With PBE, we obtain for Bi2SZn4 (#123) a DOS within ~0.2 eV of E_F of 0.391 states/eV per atom.

With PBE+D3(BJ), we obtain for ordered W0.5Mo0.5S2 (#187) (at 6 GPa) a minimum optical phonon frequency ω_min at the Γ point (imaginary modes negative) of 49.55 cm⁻¹, an average ε_∞ of 13.44 and a directionally averaged long-wavelength refractive index of 3.667.

With r2SCAN+rVV10, we obtain for MoSe2TaTe2 (#187) a DOS within ~0.2 eV of E_F of 0.819 states/eV per atom.

With r2SCAN, we obtain for ordered In0.75Ga0.25P (#160) a minimum optical phonon frequency ω_min at the Γ point (imaginary modes negative) of 46.89 cm⁻¹.

Calculations on Ga2InN3 (#156) with PET-OMat-S (machine-learned potential) yield a C44 of 66.55 GPa.

With optB88-vdW, we obtain for AuBr6Cs2In (#139) an atomic volume of 35.2 Å3/atom.

Calculations on GeSi3 (R3m) with HSE06@PBE yield a calculated band gap of 1.10 eV.

Calculations on Ba2O6SnTi (#225) with RPBE (remark: doubtful: it includes the strain energy of another functional's geometry) yield an E_f of -2.42 eV atom⁻¹.

Calculations on GaAlO3 (R3) with SevenNet-l3i5 (machine-learned potential) yield an atomic volume of 9.8 Å3/atom.

Calculations on a 2D form of calcium dichloride (uniaxial strain of +3% in the sheet plane, transverse to the shortest primitive vector) with r2SCAN+D3(BJ) yield a calculated direct gap E_g,dir of 6.655 eV.

Calculations on α-quartz silicon(IV) oxide (+0.75% biaxial strain parallel to (11-20)) with PBE+D3(BJ) yield an atomic volume of 12.5 Å3/atom. Experimentally, unstrained SiO2 (P3221) has a volume of 12.58 Å³/atom (298 K, diffraction).

Calculations on Ca2LaLiO12Ti4 (#139) (at 4 GPa) with LDA yield a lattice parameter along the a axis of 5.363 angstrom, a unit cell dimension c of 15.18 angstrom, a mass per unit volume of 4.636 g/cm^3 and an average nearest-neighbor distance ⟨d_NN⟩ of 2.046 angstrom.

Calculations on ordered CdCl1.5Br0.5 (#187) with PBEsol+D3(BJ) (remark: doubtful) yield a hole conductivity effective mass (directional harmonic mean) of 2.753 m₀.

With MS2, we obtain for ordered Ga0.5Al0.5P (#156) an atomic volume of 20.6 Å3/atom.

With revTPSS, we obtain for AlBi2O6Sc (#123) an electron effective mass of 0.16 m₀.

Calculations on CdSSeTe2Zn3 (#8) with PET-OMat-S (machine-learned potential) yield an E_f of -0.56 eV atom⁻¹.

With PBEsol, we obtain for GaN5Sc3Y (#107) (constrained to the YSc3InN5 lattice) an average nearest-neighbor distance ⟨d_NN⟩ of 2.168 angstrom and an average nearest-neighbor distance at the 6-coordinate Ga site of 2.246 angstrom.

With PBE+D3(BJ), we obtain for Al3Ga2InN6 (#156) (uniaxial strain ∥ [0001]: -2%) a calculated band gap of 1.40 eV.

With HSE06, we obtain for zinc-blende gallium(III) antimonide a calculated band gap of 0.60 eV. In experiments on it, the band gap is 0.67 eV (direct).

With PBEsol, we obtain for ordered PtGe0.5Si0.5 (#26) (uniaxial strain ∥ [001]: +2.4%) a distance from Ge to its farthest first-shell neighbor of 2.971 angstrom and an avg. transverse strain ε_T of -0.810 %.

With optB88-vdW, we obtain for MoSeTe (P-6m2) an E_f of -0.43 eV atom⁻¹.

Calculations on AgCo5Cu2 (#6) (-0.8% biaxial strain parallel to (100)) with EAM (force field) yield an atomic volume of 12.1 Å3/atom.

Calculations on scotlandite (lead sulphite) (+2.25% biaxial strain parallel to (010)) with PBEsol yield an electron effective mass of 0.62 m₀.

Calculations on InNaS2 (#33) with PBEsol (remark: without LO-TO splitting) yield a highest Γ-point phonon frequency of 340 cm⁻¹. In the lab, InNaS2 (rhombohedral layered, R-3m) shows a highest zone-centre phonon of 293 cm⁻¹ (film, 300 K, Raman).